Simulation summary

K2BiSbF12 in Cmmm, +3% uniaxial strain along [100] by HSEsol => theoretical energy band gap 5.29 eV
CuAgSc2Cl8 in P-4, (110) plane strained biaxially by +4.5%, remaining dimensions unchanged by PBE => theoretical energy band gap 2.17 eV
HfZrSe4, sheet, +1.2% uniaxial strain in its plane, at right angles to a shortest lattice vector by HSEsol => theoretical energy band gap 1.05 eV
AlGaO3 in R3, (0001) plane strained biaxially by +3%, remaining dimensions unchanged by HSE06@PBE => theoretical energy band gap 4.92 eV [experiment: AlGaO3 (alloy, R-3c): band gap = 6.45 eV (film, XPS energy-loss onset)]